DFT results

Crystal	Space group	Case	Functional	Remark	Result	lab value
Zn₂PbSeS₃	Cm	-	GW (G0W0@PBEsol)	-	calculated smallest direct gap 1.326 eV	-
Mg₂Co₃Ga intermetallic	R3̄m	-	SevenNet-l3i5 (machine-learned potential)	-	Hill-averaged shear modulus G_H 40.18 GPa; Young's modulus (Voigt–Reuss–Hill average) 106.8 GPa; elastic stiffness coefficient c11 164.7 GPa; elastic stiffness coefficient c12 77.25 GPa; elastic stiffness coefficient c13 72.75 GPa; elastic stiffness coefficient c33 163.3 GPa	-
SrRhGa intermetallic	P4/nmm	+1.5% biaxial strain in the (001) plane	MACE-MPA-0 (machine-learned potential)	-	lowest zone-centre optic mode frequency (negative when imaginary) 85.97 1/cm	-
sodium nickel dioxide	P2₁/c	+1.5% shear strain between [100] and [010]	r2SCAN	-	lowest zone-centre optic mode frequency (negative when imaginary) 145.4 1/cm	-
SrRu2P2	I4/mmm	-	r2SCAN	-	ρ 6.341 g/cm3; average nearest-neighbor distance ⟨d_NN⟩ 2.512 Å; unit cell dimension a 4.030 Å; lattice parameter c 11.34 Å; average of the 4 shortest interatomic distances from the Ru site 2.310 Å	a = 4.033, c = 11.135 Å (diffraction)
CaMg₂AsP	P3m1	3 + 3 superlattice	PET-MAD-S 1.6 (machine-learned potential)	-	volume per atom 22.4 Å³ per atom	-
LiCuC2	P4/mmm	-	SevenNet-l3i5 (machine-learned potential)	-	bulk elastic modulus 57 GPa	-
SrMg5P4	P-3m1	-	PBEsol	without LO-TO splitting	highest optical phonon frequency at Γ 346 1/cm	-